{"compound": "monoclinic TaNbMo₂", "space_group": "P2/m, monoclinic", "method": "PBEsol", "DOS within ~0.2 eV of E_F [states/eV per atom]": 0.642, "average electron speed at the Fermi level [10⁵ m/s]": 6.198, "G_VRH [GPa]": 79.87, "polycrystalline Young's modulus (Hill) [GPa]": 215.4, "orientationally averaged unscreened plasma frequency [eV]": 7.796, "(ρλ)_avg over directions [10⁻¹⁶ Ω m²]": 6.901}
{"compound": "hexagonal LaRu₂", "space_group": "P6/mmm, hexagonal", "method": "PBE", "DOS within ~0.2 eV of E_F [states/eV per atom]": 1.120, "average electron speed at the Fermi level [10⁵ m/s]": 3.291}
{"compound": "fluorite-type LuH₂", "space_group": "Fm3̄m, cubic", "method": "PBEsol", "DOS within ~0.2 eV of E_F [states/eV per atom]": 0.191, "average electron speed at the Fermi level [10⁵ m/s]": 7.207, "orientationally averaged unscreened plasma frequency [eV]": 5.134, "(ρλ)_avg over directions [10⁻¹⁶ Ω m²]": 13.74}
{"compound": "Heusler LuPd₂Pb", "space_group": "Fm3̄m, cubic", "method": "PBEsol", "DOS within ~0.2 eV of E_F [states/eV per atom]": 0.453, "average electron speed at the Fermi level [10⁵ m/s]": 6.253, "G_VRH [GPa]": 27.81, "polycrystalline Young's modulus (Hill) [GPa]": 77.24, "single-crystal elastic constant C11 [GPa]": 132.4, "single-crystal elastic constant C12 [GPa]": 107.2}
{"compound": "Pt", "system": "uniaxial ε_[110] = -2.4%, ε_⊥ = 0", "experiment": "unstrained Pt (Fm-3m): plasma energy = 6.6 eV (300 K, infrared Drude fit)", "method": "PBE", "DOS within ~0.2 eV of E_F [states/eV per atom]": 1.699, "average electron speed at the Fermi level [10⁵ m/s]": 4.505, "orientationally averaged unscreened plasma frequency [eV]": 9.134, "(ρλ)_avg over directions [10⁻¹⁶ Ω m²]": 3.450}
{"compound": "trigonal HfMoCP", "space_group": "P3m1, trigonal", "method": "PW91", "DOS within ~0.2 eV of E_F [states/eV per atom]": 0.457, "average electron speed at the Fermi level [10⁵ m/s]": 3.115}
{"compound": "tetragonal CdCu₂S₂", "space_group": "I4/mmm, tetragonal", "method": "r²SCAN", "DOS within ~0.2 eV of E_F [states/eV per atom]": 0.273}
{"compound": "cubic Ca₃GeP", "space_group": "Pm3̄m, cubic", "method": "PBEsol", "DOS within ~0.2 eV of E_F [states/eV per atom]": 0.907, "G_VRH [GPa]": 23.11, "polycrystalline Young's modulus (Hill) [GPa]": 57.63, "single-crystal elastic constant C11 [GPa]": 90.57, "single-crystal elastic constant C12 [GPa]": 11.69, "single-crystal elastic constant C44 [GPa]": 15.91}
{"compound": "AlB2-type VB₂", "space_group": "P6/mmm, hexagonal", "method": "LDA", "DOS within ~0.2 eV of E_F [states/eV per atom]": 0.394, "average electron speed at the Fermi level [10⁵ m/s]": 5.019}
{"compound": "Al", "system": "biaxially strained by +0.5% in the (110) plane", "experiment": "unstrained Al (Fm-3m): plasma energy = 12.3 eV (Drude fit to optical data), product of resistivity and mean free path = 7.6 10⁻¹⁶ Ω m² (single crystal, by Fuchs' model, residual resistivity against thickness)", "method": "RPBE", "DOS within ~0.2 eV of E_F [states/eV per atom]": 0.412, "average electron speed at the Fermi level [10⁵ m/s]": 14.46, "orientationally averaged unscreened plasma frequency [eV]": 12.43, "(ρλ)_avg over directions [10⁻¹⁶ Ω m²]": 5.094}
{"compound": "rock-salt ScN", "space_group": "Fm-3m", "method": "AM05", "DOS within ~0.2 eV of E_F [states/eV per atom]": 0.031}
{"compound": "alpha-Pt₂Si", "system": "under +3.38% shear between [100] and [001]", "method": "r²SCAN", "DOS within ~0.2 eV of E_F [states/eV per atom]": 0.237, "average electron speed at the Fermi level [10⁵ m/s]": 11.07, "orientationally averaged unscreened plasma frequency [eV]": 7.380, "(ρλ)_avg over directions [10⁻¹⁶ Ω m²]": 10.94, "energy difference ΔE with respect to the unstrained lattice [meV/atom]": 3.611, "shear stress [GPa]": 2.154}
{"compound": "cubic NiSi₂", "space_group": "Fm3̄m, cubic", "method": "LDA", "DOS within ~0.2 eV of E_F [states/eV per atom]": 0.295, "average electron speed at the Fermi level [10⁵ m/s]": 6.775}
{"compound": "ZrP2", "space_group": "P6/mmm", "method": "r²SCAN+SOC", "DOS within ~0.2 eV of E_F [states/eV per atom]": 0.544, "average electron speed at the Fermi level [10⁵ m/s]": 7.755}
{"compound": "rhombohedral W₅Ti₃", "space_group": "R32, rhombohedral", "system": "lattice fixed to that of W₅Mo₃", "method": "PBEsol", "DOS within ~0.2 eV of E_F [states/eV per atom]": 1.126}
{"compound": "rock salt YS", "experiment": "shear modulus = 48.88 GPa (single crystal, isotropic average of ultrasonic single-crystal elastic constants), Young's modulus = 125.5 GPa (single crystal, isotropic average of ultrasonic single-crystal elastic constants), C11 = 250 GPa, C12 = 20 GPa", "method": "PBEsol", "DOS within ~0.2 eV of E_F [states/eV per atom]": 0.437, "average electron speed at the Fermi level [10⁵ m/s]": 9.022, "G_VRH [GPa]": 49.66, "polycrystalline Young's modulus (Hill) [GPa]": 128.5, "single-crystal elastic constant C11 [GPa]": 263.2, "single-crystal elastic constant C12 [GPa]": 24.51}